Calculated properties

Formula, Symmetry, System, Method, Remark, Result, expt.
As2Se3, C2/m, -, r2SCAN+rVV10, -, lattice thermal conductivity in its best direction at 300 K by the Boltzmann equation in r2SCAN 2.41 W/(m K), -
ordered CdSe0.75S0.25, I-42m, -, r2SCAN, -, lattice thermal conductivity in its best direction at 300 K by the Boltzmann equation in r2SCAN 7.55 W/(m K), -
WAl2O6, P-31m, -, r2SCAN, -, lattice thermal conductivity in its best direction at 300 K by the Boltzmann equation in r2SCAN 25.80 W/(m K), -
MgAlSiP3, Cc, temperature: 300, r2SCAN, -, lattice thermal conductivity in its best direction at 300 K by the Boltzmann equation in r2SCAN 30.82 W/(m K); mean lattice thermal conductivity with one isotope of each element at 300 K by the Boltzmann equation in r2SCAN 29.50 W/(m K); share of the heat-carrying phonons' scattering that is by four-phonon collisions at 300 K by the Boltzmann equation in r2SCAN 6.5 %; free path beyond which half of the heat is carried at 300 K by the Boltzmann equation in r2SCAN 211.8 nm; lattice thermal conductivity along a at 300 K by the Boltzmann equation in r2SCAN 30.76 W/(m K); lattice thermal conductivity along b at 300 K by the Boltzmann equation in r2SCAN 28.01 W/(m K), -
Al2MgGeN4, Pmn21, temperature: 300, r2SCAN, -, lattice thermal conductivity in its best direction at 300 K by the Boltzmann equation in r2SCAN 93.43 W/(m K); mean lattice thermal conductivity with one isotope of each element at 300 K by the Boltzmann equation in r2SCAN 97.92 W/(m K); share of the heat-carrying phonons' scattering that is by four-phonon collisions at 300 K by the Boltzmann equation in r2SCAN 1.6 %; free path beyond which half of the heat is carried at 300 K by the Boltzmann equation in r2SCAN 360.3 nm; lattice thermal conductivity along a at 300 K by the Boltzmann equation in r2SCAN 90.56 W/(m K); lattice thermal conductivity along b at 300 K by the Boltzmann equation in r2SCAN 83.42 W/(m K), -
chalcopyrite GaAgTe2, -, temperature: 300, r2SCAN+rVV10, -, lattice thermal conductivity in its best direction at 300 K by the Boltzmann equation in r2SCAN 1.56 W/(m K); mean lattice thermal conductivity with one isotope of each element at 300 K by the Boltzmann equation in r2SCAN 1.55 W/(m K); share of the heat-carrying phonons' scattering that is by four-phonon collisions at 300 K by the Boltzmann equation in r2SCAN 27.1 %; free path beyond which half of the heat is carried at 300 K by the Boltzmann equation in r2SCAN 38.3 nm; lattice thermal conductivity along a at 300 K by the Boltzmann equation in r2SCAN 1.56 W/(m K); lattice thermal conductivity along b at 300 K by the Boltzmann equation in r2SCAN 1.56 W/(m K), "thermal conductivity = 1 W/(m K) (chalcopyrite, 300 K)"
MgBe4S5, I-4, temperature: 300, r2SCAN+rVV10, -, lattice thermal conductivity in its best direction at 300 K by the Boltzmann equation in r2SCAN 34.88 W/(m K); mean lattice thermal conductivity with one isotope of each element at 300 K by the Boltzmann equation in r2SCAN 35.69 W/(m K); share of the heat-carrying phonons' scattering that is by four-phonon collisions at 300 K by the Boltzmann equation in r2SCAN 4.2 %; free path beyond which half of the heat is carried at 300 K by the Boltzmann equation in r2SCAN 170.9 nm; lattice thermal conductivity along a at 300 K by the Boltzmann equation in r2SCAN 34.88 W/(m K); lattice thermal conductivity along b at 300 K by the Boltzmann equation in r2SCAN 34.88 W/(m K), -
iseite (Mo3Mn2O8), -, temperature: 300, r2SCAN, without scattering by spins, lattice thermal conductivity in its best direction at 300 K by the Boltzmann equation in r2SCAN 12.08 W/(m K); mean lattice thermal conductivity with one isotope of each element at 300 K by the Boltzmann equation in r2SCAN 10.28 W/(m K); lattice thermal conductivity along a at 300 K by the Boltzmann equation in r2SCAN 12.08 W/(m K); lattice thermal conductivity along b at 300 K by the Boltzmann equation in r2SCAN 12.08 W/(m K); lattice thermal conductivity along c at 300 K by the Boltzmann equation in r2SCAN 6.29 W/(m K), -
ScAgTe2, C2/m, -, r2SCAN, -, lattice thermal conductivity in its best direction at 300 K by the Boltzmann equation in r2SCAN 1.34 W/(m K), -
delafossite AlAgO2, R-3m, temperature: 300, r2SCAN, -, lattice thermal conductivity in its best direction at 300 K by the Boltzmann equation in r2SCAN 46.05 W/(m K); mean lattice thermal conductivity with one isotope of each element at 300 K by the Boltzmann equation in r2SCAN 43.85 W/(m K); share of the heat-carrying phonons' scattering that is by four-phonon collisions at 300 K by the Boltzmann equation in r2SCAN 12.2 %; free path beyond which half of the heat is carried at 300 K by the Boltzmann equation in r2SCAN 48.3 nm; lattice thermal conductivity along a at 300 K by the Boltzmann equation in r2SCAN 46.05 W/(m K); lattice thermal conductivity along b at 300 K by the Boltzmann equation in r2SCAN 46.05 W/(m K), -
BeZnO2, I-42d, "temperature: 300, grain: 20", r2SCAN, -, lattice thermal conductivity in its best direction at 300 K by the Boltzmann equation in r2SCAN 28.43 W/(m K); mean lattice thermal conductivity with one isotope of each element at 300 K by the Boltzmann equation in r2SCAN 28.34 W/(m K); share of the heat-carrying phonons' scattering that is by four-phonon collisions at 300 K by the Boltzmann equation in r2SCAN 4.1 %; free path beyond which half of the heat is carried at 300 K by the Boltzmann equation in r2SCAN 164.8 nm; lattice thermal conductivity along a at 300 K by the Boltzmann equation in r2SCAN 28.43 W/(m K); lattice thermal conductivity along b at 300 K by the Boltzmann equation in r2SCAN 28.43 W/(m K), -
PtPbS, P213, temperature: 300, r2SCAN, -, lattice thermal conductivity in its best direction at 300 K by the Boltzmann equation in r2SCAN 8.12 W/(m K); mean lattice thermal conductivity with one isotope of each element at 300 K by the Boltzmann equation in r2SCAN 8.21 W/(m K); share of the heat-carrying phonons' scattering that is by four-phonon collisions at 300 K by the Boltzmann equation in r2SCAN 11.0 %; free path beyond which half of the heat is carried at 300 K by the Boltzmann equation in r2SCAN 102.3 nm; lattice thermal conductivity along a at 300 K by the Boltzmann equation in r2SCAN 8.12 W/(m K); lattice thermal conductivity along b at 300 K by the Boltzmann equation in r2SCAN 8.12 W/(m K), -
ZnMg2SbAs, P3m1, temperature: 300, r2SCAN, -, lattice thermal conductivity in its best direction at 300 K by the Boltzmann equation in r2SCAN 1.41 W/(m K); mean lattice thermal conductivity with one isotope of each element at 300 K by the Boltzmann equation in r2SCAN 1.33 W/(m K); share of the heat-carrying phonons' scattering that is by four-phonon collisions at 300 K by the Boltzmann equation in r2SCAN 11.2 %; free path beyond which half of the heat is carried at 300 K by the Boltzmann equation in r2SCAN 6.4 nm; lattice thermal conductivity along a at 300 K by the Boltzmann equation in r2SCAN 1.41 W/(m K); lattice thermal conductivity along b at 300 K by the Boltzmann equation in r2SCAN 1.41 W/(m K), -
cubic perovskite PaRbO3, -, temperature: 300, r2SCAN, -, lattice thermal conductivity in its best direction at 300 K by the Boltzmann equation in r2SCAN 7.98 W/(m K); mean lattice thermal conductivity with one isotope of each element at 300 K by the Boltzmann equation in r2SCAN 8.01 W/(m K); share of the heat-carrying phonons' scattering that is by four-phonon collisions at 300 K by the Boltzmann equation in r2SCAN 13.7 %; free path beyond which half of the heat is carried at 300 K by the Boltzmann equation in r2SCAN 15.2 nm; lattice thermal conductivity along a at 300 K by the Boltzmann equation in r2SCAN 7.98 W/(m K); lattice thermal conductivity along b at 300 K by the Boltzmann equation in r2SCAN 7.98 W/(m K), -
NbTaRaSe4, Pbcm, -, r2SCAN, -, lattice thermal conductivity in its best direction at 300 K by the Boltzmann equation in r2SCAN 3.86 W/(m K), -
NiBaO3, Pnma, temperature: 300, r2SCAN, -, lattice thermal conductivity in its best direction at 300 K by the Boltzmann equation in r2SCAN 40.36 W/(m K); mean lattice thermal conductivity with one isotope of each element at 300 K by the Boltzmann equation in r2SCAN 16.86 W/(m K); share of the heat-carrying phonons' scattering that is by four-phonon collisions at 300 K by the Boltzmann equation in r2SCAN 10.7 %; free path beyond which half of the heat is carried at 300 K by the Boltzmann equation in r2SCAN 20.7 nm; lattice thermal conductivity along a at 300 K by the Boltzmann equation in r2SCAN 40.36 W/(m K); lattice thermal conductivity along b at 300 K by the Boltzmann equation in r2SCAN 2.97 W/(m K), -
stannite HgCu2SiTe4, -, temperature: 300, r2SCAN, -, lattice thermal conductivity in its best direction at 300 K by the Boltzmann equation in r2SCAN 2.69 W/(m K); mean lattice thermal conductivity with one isotope of each element at 300 K by the Boltzmann equation in r2SCAN 2.51 W/(m K); share of the heat-carrying phonons' scattering that is by four-phonon collisions at 300 K by the Boltzmann equation in r2SCAN 20.9 %; free path beyond which half of the heat is carried at 300 K by the Boltzmann equation in r2SCAN 92.1 nm; lattice thermal conductivity along a at 300 K by the Boltzmann equation in r2SCAN 2.69 W/(m K); lattice thermal conductivity along b at 300 K by the Boltzmann equation in r2SCAN 2.69 W/(m K), -
ordered Ga0.5Al0.5F3, R-3, temperature: 300, r2SCAN, -, lattice thermal conductivity in its best direction at 300 K by the Boltzmann equation in r2SCAN 15.38 W/(m K); mean lattice thermal conductivity with one isotope of each element at 300 K by the Boltzmann equation in r2SCAN 12.46 W/(m K); share of the heat-carrying phonons' scattering that is by four-phonon collisions at 300 K by the Boltzmann equation in r2SCAN 6.5 %; free path beyond which half of the heat is carried at 300 K by the Boltzmann equation in r2SCAN 24.5 nm; lattice thermal conductivity along a at 300 K by the Boltzmann equation in r2SCAN 10.96 W/(m K); lattice thermal conductivity along b at 300 K by the Boltzmann equation in r2SCAN 10.96 W/(m K), -
Ga3Li2N3H2, R3m, temperature: 300, r2SCAN, -, lattice thermal conductivity in its best direction at 300 K by the Boltzmann equation in r2SCAN 12.11 W/(m K); mean lattice thermal conductivity with one isotope of each element at 300 K by the Boltzmann equation in r2SCAN 8.83 W/(m K); share of the heat-carrying phonons' scattering that is by four-phonon collisions at 300 K by the Boltzmann equation in r2SCAN 17.2 %; free path beyond which half of the heat is carried at 300 K by the Boltzmann equation in r2SCAN 29.7 nm; lattice thermal conductivity along a at 300 K by the Boltzmann equation in r2SCAN 12.11 W/(m K); lattice thermal conductivity along b at 300 K by the Boltzmann equation in r2SCAN 12.11 W/(m K), -
GeRe2O6, P-31m, temperature: 300, r2SCAN, -, lattice thermal conductivity in its best direction at 300 K by the Boltzmann equation in r2SCAN 39.34 W/(m K); mean lattice thermal conductivity with one isotope of each element at 300 K by the Boltzmann equation in r2SCAN 38.60 W/(m K); share of the heat-carrying phonons' scattering that is by four-phonon collisions at 300 K by the Boltzmann equation in r2SCAN 1.0 %; free path beyond which half of the heat is carried at 300 K by the Boltzmann equation in r2SCAN 114.7 nm; lattice thermal conductivity along a at 300 K by the Boltzmann equation in r2SCAN 39.34 W/(m K); lattice thermal conductivity along b at 300 K by the Boltzmann equation in r2SCAN 39.34 W/(m K), -
Sn2Zn2Sb3P, C2, -, r2SCAN+rVV10, -, lattice thermal conductivity in its best direction at 300 K by the Boltzmann equation in r2SCAN 10.95 W/(m K), -
2H-WS2, P63/mmc, temperature: 300, r2SCAN+rVV10, -, lattice thermal conductivity in its best direction at 300 K by the Boltzmann equation in r2SCAN 195.70 W/(m K); mean lattice thermal conductivity with one isotope of each element at 300 K by the Boltzmann equation in r2SCAN 173.74 W/(m K); share of the heat-carrying phonons' scattering that is by four-phonon collisions at 300 K by the Boltzmann equation in r2SCAN 5.1 %; free path beyond which half of the heat is carried at 300 K by the Boltzmann equation in r2SCAN 350.8 nm; lattice thermal conductivity along a at 300 K by the Boltzmann equation in r2SCAN 195.70 W/(m K); lattice thermal conductivity along b at 300 K by the Boltzmann equation in r2SCAN 195.70 W/(m K), "thermal conductivity = 124 W/(m K) (in the basal plane, 295 K)"
Ga2BeO4, P21/m, temperature: 300, r2SCAN, -, lattice thermal conductivity in its best direction at 300 K by the Boltzmann equation in r2SCAN 35.28 W/(m K); mean lattice thermal conductivity with one isotope of each element at 300 K by the Boltzmann equation in r2SCAN 21.71 W/(m K); share of the heat-carrying phonons' scattering that is by four-phonon collisions at 300 K by the Boltzmann equation in r2SCAN 7.6 %; free path beyond which half of the heat is carried at 300 K by the Boltzmann equation in r2SCAN 40.7 nm; lattice thermal conductivity along a at 300 K by the Boltzmann equation in r2SCAN 15.28 W/(m K); lattice thermal conductivity along b at 300 K by the Boltzmann equation in r2SCAN 35.28 W/(m K), -
scheelite HfGeO4, -, temperature: 300, r2SCAN, -, lattice thermal conductivity in its best direction at 300 K by the Boltzmann equation in r2SCAN 13.76 W/(m K); mean lattice thermal conductivity with one isotope of each element at 300 K by the Boltzmann equation in r2SCAN 12.51 W/(m K); share of the heat-carrying phonons' scattering that is by four-phonon collisions at 300 K by the Boltzmann equation in r2SCAN 2.0 %; free path beyond which half of the heat is carried at 300 K by the Boltzmann equation in r2SCAN 57.5 nm; lattice thermal conductivity along a at 300 K by the Boltzmann equation in r2SCAN 13.76 W/(m K); lattice thermal conductivity along b at 300 K by the Boltzmann equation in r2SCAN 13.76 W/(m K), -
LiGaGe2P4, I-42m, temperature: 300, r2SCAN+rVV10, -, lattice thermal conductivity in its best direction at 300 K by the Boltzmann equation in r2SCAN 32.34 W/(m K); mean lattice thermal conductivity with one isotope of each element at 300 K by the Boltzmann equation in r2SCAN 32.98 W/(m K); share of the heat-carrying phonons' scattering that is by four-phonon collisions at 300 K by the Boltzmann equation in r2SCAN 7.1 %; free path beyond which half of the heat is carried at 300 K by the Boltzmann equation in r2SCAN 292.7 nm; lattice thermal conductivity along a at 300 K by the Boltzmann equation in r2SCAN 32.34 W/(m K); lattice thermal conductivity along b at 300 K by the Boltzmann equation in r2SCAN 32.34 W/(m K), -
PtSbAs, P213, temperature: 300, r2SCAN, -, lattice thermal conductivity in its best direction at 300 K by the Boltzmann equation in r2SCAN 18.06 W/(m K); mean lattice thermal conductivity with one isotope of each element at 300 K by the Boltzmann equation in r2SCAN 18.20 W/(m K); share of the heat-carrying phonons' scattering that is by four-phonon collisions at 300 K by the Boltzmann equation in r2SCAN 2.7 %; free path beyond which half of the heat is carried at 300 K by the Boltzmann equation in r2SCAN 141.4 nm; lattice thermal conductivity along a at 300 K by the Boltzmann equation in r2SCAN 18.06 W/(m K); lattice thermal conductivity along b at 300 K by the Boltzmann equation in r2SCAN 18.06 W/(m K), -
behierite (TaBO4), -, "temperature: 300, grain: 1000", r2SCAN, -, lattice thermal conductivity in its best direction at 300 K by the Boltzmann equation in r2SCAN 52.05 W/(m K); mean lattice thermal conductivity with one isotope of each element at 300 K by the Boltzmann equation in r2SCAN 46.27 W/(m K); share of the heat-carrying phonons' scattering that is by four-phonon collisions at 300 K by the Boltzmann equation in r2SCAN 2.3 %; free path beyond which half of the heat is carried at 300 K by the Boltzmann equation in r2SCAN 185.7 nm; lattice thermal conductivity along a at 300 K by the Boltzmann equation in r2SCAN 43.13 W/(m K); lattice thermal conductivity along b at 300 K by the Boltzmann equation in r2SCAN 43.13 W/(m K), -
ScSbO4, Pnc2, -, r2SCAN, -, lattice thermal conductivity in its best direction at 300 K by the Boltzmann equation in r2SCAN 19.66 W/(m K); ratio of the lattice thermal conductivity to the linear expansion at 300 K in r2SCAN 4.43 MW/m, -
Cs5RbIn2Bi2As2, C2/m, temperature: 300, r2SCAN+rVV10, -, lattice thermal conductivity in its best direction at 300 K by the Boltzmann equation in r2SCAN 0.38 W/(m K); mean lattice thermal conductivity with one isotope of each element at 300 K by the Boltzmann equation in r2SCAN 0.26 W/(m K); share of the heat-carrying phonons' scattering that is by four-phonon collisions at 300 K by the Boltzmann equation in r2SCAN 18.2 %; free path beyond which half of the heat is carried at 300 K by the Boltzmann equation in r2SCAN 6.1 nm; lattice thermal conductivity along a at 300 K by the Boltzmann equation in r2SCAN 0.18 W/(m K); lattice thermal conductivity along b at 300 K by the Boltzmann equation in r2SCAN 0.38 W/(m K), -
BaSe2, C2/c, temperature: 300, r2SCAN+rVV10, -, lattice thermal conductivity in its best direction at 300 K by the Boltzmann equation in r2SCAN 2.27 W/(m K); mean lattice thermal conductivity with one isotope of each element at 300 K by the Boltzmann equation in r2SCAN 1.93 W/(m K); share of the heat-carrying phonons' scattering that is by four-phonon collisions at 300 K by the Boltzmann equation in r2SCAN 11.3 %; free path beyond which half of the heat is carried at 300 K by the Boltzmann equation in r2SCAN 12.9 nm; lattice thermal conductivity along a at 300 K by the Boltzmann equation in r2SCAN 1.97 W/(m K); lattice thermal conductivity along b at 300 K by the Boltzmann equation in r2SCAN 1.50 W/(m K), -
ZnWN2, P3m1, temperature: 300, r2SCAN, without scattering by electrons, lattice thermal conductivity in its best direction at 300 K by the Boltzmann equation in r2SCAN 28.51 W/(m K); mean lattice thermal conductivity with one isotope of each element at 300 K by the Boltzmann equation in r2SCAN 23.06 W/(m K); lattice thermal conductivity along a at 300 K by the Boltzmann equation in r2SCAN 28.51 W/(m K); lattice thermal conductivity along b at 300 K by the Boltzmann equation in r2SCAN 28.51 W/(m K); lattice thermal conductivity along c at 300 K by the Boltzmann equation in r2SCAN 9.28 W/(m K), -
CuAuGaAlTe4, I-4, temperature: 300, r2SCAN, -, lattice thermal conductivity in its best direction at 300 K by the Boltzmann equation in r2SCAN 1.55 W/(m K); mean lattice thermal conductivity with one isotope of each element at 300 K by the Boltzmann equation in r2SCAN 1.43 W/(m K); share of the heat-carrying phonons' scattering that is by four-phonon collisions at 300 K by the Boltzmann equation in r2SCAN 23.6 %; free path beyond which half of the heat is carried at 300 K by the Boltzmann equation in r2SCAN 97.5 nm; lattice thermal conductivity along a at 300 K by the Boltzmann equation in r2SCAN 1.55 W/(m K); lattice thermal conductivity along b at 300 K by the Boltzmann equation in r2SCAN 1.55 W/(m K), -